At the r²SCAN level, Zr2Ti2NbN5 (space group C2/m) (-1% biaxial strain in the (001) plane) shows a DOS near E_F (about ±0.2 eV) of 0.376 states/eV per atom, an E(ε) − E(0) of 3.786 meV per atom and a mean in-plane normal stress in the tension-positive convention of -5.430 GPa.
At the PBEsol level, CoFeMn (space group #107) (-1% [110] uniaxial strain) (remark: doubtful) shows a mean ε_trans of 0.371 %.
According to PET-MAD-S 1.6 (machine-learned potential), Ta2NbTi2C5 (space group #160) ((0001)-plane biaxial strain: -1.5%) has a V/N of 11 Å³/atom.
According to PBE0@PBE, α-cristobalite SiO2 (space group P43212) (+2% uniaxial strain along [110], other dimensions held) has a theoretical bandgap of 8.0 eV. When SiO2 (P3221) is measured, the optical gap is 8.5 eV (the onset of absorption, not the exciton's peak, at 80 K, by optical absorption, on a single crystal).
At the PBE level, a 2D sheet of ordered SbTa0.5Nb0.5S4 (biaxially strained in plane by +1%) (remark: without LO-TO splitting) shows a highest phonon wavenumber at q = 0 (without LO–TO splitting) of 335 cm-1.
According to MACE-MPA-0 (machine-learned potential), SnCs4O4 (space group #15) has a Voigt–Reuss–Hill shear modulus of 7.83 GPa, a Young's modulus (Voigt–Reuss–Hill average) of 21.41 GPa, a Poisson's ratio (Voigt–Reuss–Hill average) of 0.366, an aggregate compressional wave velocity V_P of 2.777 km/s, a shear sound speed (polycrystalline) of 1.276 km/s and a Debye temperature (elastic) of 142.0 K.
At the PBEsol level, CuPr2O4 (space group #139) (+1.2% shear, axes [100] and [001]) shows a DOS near E_F (about ±0.2 eV) of 1.935 states/eV per atom, an electron spin polarization in an energy window around E_F of 96.32 %, a largest local spin magnetic moment μ_spin of 1.687 Bohr magnetons, an E(ε) − E(0) of 0.235 meV per atom and a τ of 0.473 GPa. In the lab, unstrained CuPr2O4 (I4/mmm) shows an ordered moment of 0.45 μB (single crystal, for Cu, 20 K, single-crystal neutron diffraction).
According to optB88-vdW, SnZrSe4 (space group #10) has a theoretical bandgap of 0.0 eV.
According to LDA, MgZnO2 (space group R-3m) (-1.5% biaxial strain in the (0001) plane, other dimensions held) (remark: without LO-TO splitting) has a highest phonon wavenumber at q = 0 (without LO–TO splitting) of 574 cm-1.
According to r²SCAN, Heusler FeNi2Si has a DOS near E_F (about ±0.2 eV) of 0.543 states/eV per atom, an average v_F of 4.675 10⁵ m/s, an electron spin polarization in an energy window around E_F of -28.77 % and a largest local spin magnetic moment μ_spin of 3.013 Bohr magnetons.
At the r2SCAN+D3(BJ) level, GaBP2 (space group #156) shows a conduction-band effective mass of 0.31 m0.
According to PBE, Ga7Co4Cr4 (space group #139) has a largest local spin magnetic moment μ_spin of 3.230 Bohr magnetons.
According to PBE, CaF2 (space group Fm-3m) (-1% uniaxial strain along [001]) has a ρ of 3.108 g/cm³, a mean nearest-neighbour (NN) spacing of 2.384 Å, a minimum distance from Ca to its nearest neighbors of 2.384 Å, a maximum first-shell bond length around calcium of 2.384 Å and a mean ε_trans of 0.213 %. As measured, unstrained CaF2 (cubic, Fm-3m) has a density of 3.18 g/cm³ (293 K).
According to PET-MAD-S 1.6+D3(BJ) (machine-learned potential), ordered InTe0.375Se0.375S0.25 (space group #6) has a Voigt–Reuss–Hill shear modulus of 14.47 GPa and a Young's modulus (Voigt–Reuss–Hill average) of 36.95 GPa.
At the PBEsol level, HfZr3Si4 (space group Pmmn) shows a DOS near E_F (about ±0.4 eV) of 0.472 states/eV per atom.
According to MACE-MPA-0 (machine-learned potential), HgMg2S2Se (space group #156) (at the lattice parameters of Cd2HgS2Se) has a min. optical phonon freq. at Γ (imag. as negative) of 38.57 cm-1.
At the HSE06@PBE level, MoO3-II shows a theoretical bandgap of 3.3 eV. Experimentally, MoO3 (orthorhombic alpha-MoO3, Pnma) has a band gap of 3.2 eV.
At the PBE level, InTlHg4Sr2 (space group #166) shows a formation energy per atom of -0.4 eV/atom.
According to r²SCAN, 3C-SiC ((110)-plane biaxial strain: +0.75%) has a V/N of 10 Å³/atom. When unstrained SiC (F-43m) is measured, the volume is 10.35 Å³/atom (diffraction).
At the PBEsol level, CaLiSb (space group #129) shows a formation energy per atom of -0.9 eV/atom.
According to PBE, a 2D sheet of VSe2 has an a-axis length of 3.345 Å, a mean nearest-neighbour (NN) spacing of 2.494 Å and a thickness d from the bottommost to the topmost atom of 3.156 Å.
According to PET-OMAD-S (machine-learned potential), Zn2PdPt (space group #47) (under biaxial strain of +2% in the (001) plane, other dimensions fixed) has an E(ε) − E(0) of 12.34 meV per atom and a mean in-plane normal stress in the tension-positive convention of 6.806 GPa.
At the PET-OMat-S (machine-learned potential) level, Cu3NaF7 (space group #15) ((010)-plane biaxial strain: -1.5%) shows an E(ε) − E(0) of 2.355 meV per atom and a mean in-plane normal stress in the tension-positive convention of -2.026 GPa.
At the r2SCAN+rVV10 level, ordered Ga0.5Sc0.5N (space group #156) shows a hole eff. mass (directional harmonic avg.) of 0.672 m0.